With PBEsol, we obtain for Ag2F6RbRh (R-3, No. 148) (+1.6% (11-20) biaxial strain, out-of-plane dimension fixed) a static εr of 7.0.
Calculations on Cu2In2Se5Zn (Cm, No. 8) (same cell size and shape as Cu2CdIn2Se5) with PBEsol yield a frequency of the lowest Γ-point optical mode (negative values denote imaginary frequencies) of 43.26 cm-1.
Calculations on HgKRbTe (F-43m, No. 216) with WC yield an average electron effective mass of 0.35 mₑ.
With HSE06, we obtain for SrCaYAgSe4 (P2/m) an average volume per atom of 26.4 Å^3/atom.
Calculations on Al3GaInN5 (R3m, No. 160) (+3% (0001) biaxial strain, out-of-plane dimension fixed) with CAM-B3LYP (remark: doubtful: the k-mesh, or the interpolation on it, may be too coarse) yield a theoretical band-gap energy of 6.18 eV.
Calculations on V2Ru (P4/mmm) with HSE06 yield an E_form of -0.42 eV/atom.
With r2SCAN, we obtain for BaGaPt (P63/mmc, No. 194) (same cell size and shape as SrPtGa) a phonon contribution to the basal-plane electrical resistivity at room temperature of 24.49 μΩ·cm, a phonon-induced electrical resistivity in the c direction at room temperature of 42.22 μΩ·cm, an EPC constant λ of 0.534 and an electron MFP at room temperature of 5.553 nm.
With PET-OMAD-S (machine-learned potential), we obtain for AlGa2P2Sb (Cm, No. 8) a K0 of 68 GPa.
Calculations on NaCl-type GaTe (+2.25% biaxial strain parallel to (001)) with LDA yield a theoretical band-gap energy of 0.00 eV. As measured, unstrained GaTe (C2/m) has a band gap of 1.66 eV (298 K).
Calculations on CsCl-type LiPd (Pm-3m) (+3% biaxial strain in the (111) plane, other dimensions held) with PET-MAD-S 1.6 (machine-learned potential) yield an E_strain of 12.20 meV/atom and a mean in-plane stress σ∥ (positive = tensile) of 4.793 GPa.
Calculations on NbPd3 (Fmmm, No. 69) with HSE06 yield an electronic density of states near the Fermi level (within about 0.4 eV) of 0.351 states/eV per atom.
Calculations on AgCdCuSc (F-43m, No. 216) (same cell size and shape as ScAgCuIn) with HSE06 yield a theoretical band-gap energy of 0.00 eV.
Calculations on LaPd2Sb2Sr (P-3m1, No. 164) with HSE06 yield a theoretical band-gap energy of 0.00 eV.
Calculations on Hg2SSe (P-4m2, No. 115) with vdW-DF2 yield an average volume per atom of 32.0 Å^3/atom.
With r2SCAN, we obtain for Cu3Au-type Pt3Zr (-0.75% biaxial strain parallel to (001)) a frequency of the lowest Γ-point optical mode (negative values denote imaginary frequencies) of 110.2 cm-1.
With r2SCAN+SOC, we obtain for HgSeTe4Zn4 (Cm, No. 8) (+0.75% biaxial strain parallel to (001)) a theoretical band-gap energy of 0.74 eV.
Calculations on Ir2PdSi2 (P-3m1, No. 164) with PET-MAD-S 1.6 (machine-learned potential) yield a frequency of the lowest Γ-point optical mode (negative values denote imaginary frequencies) of 109.7 cm-1.
With r2SCAN0, we obtain for SnZnSe2 (R3m) (at 1 GPa) a theoretical direct band gap of 1.765 eV.
Calculations on Br4CdH4Hg3 (P1, No. 1) with MGGAC yield a theoretical band-gap energy of 2.50 eV.
Calculations on Pt2S8Se2Sn3 (P3m1, No. 156) with rVV10 yield a C44 of 12.22 GPa and a Poisson's ratio νH in the Hill approximation of 0.266.
Calculations on Bi4CaSrZn4 (C2/m, No. 12) with HSE12s yield an average volume per atom of 28.7 Å^3/atom.
Calculations on AgAu6Li (Cmmm, No. 65) with AM05 (remark: doubtful: it includes the strain energy of another functional's geometry) yield an E_form of -0.17 eV/atom.
Calculations on NV6 (P-31m, No. 162) (same cell size and shape as Mn6N) with r2SCAN (remark: without LO-TO splitting) yield a highest optical phonon frequency at Γ of 855 cm-1.
Calculations on AlPS3Se (P1, No. 1) (-0.8% biaxial strain parallel to (001)) with HSE06 yield a theoretical band-gap energy of 3.00 eV.
Calculations on CdKO4P (I-4, No. 82) with PBEsol yield a K0 of 47 GPa.
Calculations on hexagonal diamond Si (P63/mmc) (+1% biaxial strain in the (11-20) plane) with HSE06 yield an average volume per atom of 20.4 Å^3/atom. As measured, unstrained Si (Fd-3m) has a volume of 20.02 Å³/atom (298 K, diffraction).
With SCAN, we obtain for MoNiPtW (Pmmm, No. 47) an E_form of -0.17 eV/atom.
Calculations on Al3BaZn (I4mm, No. 107) with PBEsol yield a C33 of 90.56 GPa, a C44 of 55.55 GPa, a Drude plasma energy ħω_p averaged over directions of 4.581 eV, a basal-plane Drude plasma energy ħω_p of 4.938 eV, a c-axis Drude plasma frequency of 3.767 eV and a direction-averaged resistivity scaling figure of merit (ρ0λ) of 17.69 10⁻¹⁶ Ω m².
Calculations on AlAs2GaIn2PSb (Pm, No. 6) with PBEsol yield a polycrystalline shear modulus in the Voigt-Reuss-Hill approximation of 29.80 GPa, an E_VRH of 76.57 GPa, a max. Γ phonon freq. (computed cell) of 385.4 cm-1, a GaAl3As2PSb–GaIn3As2PSb mixing energy (Pm endmembers as reference) of -5.424 meV/atom, a Poisson's ratio νH in the Hill approximation of 0.285 and an estimated Vickers hardness (empirical correlation) of 4.499 GPa.
With PBEsol, we obtain for CMoNTi (P-3m1, No. 164) a K0 of 319 GPa.
Calculations on CsIr3Rb2Te6 (Cm, No. 8) with PBEsol yield an E_form of -0.50 eV/atom.
With PBEsol, we obtain for ClCsHRb (R3m, No. 160) (+1.6% biaxial strain parallel to (0001)) an E_strain of 1.000 meV/atom and a mean in-plane stress σ∥ (positive = tensile) of 0.295 GPa.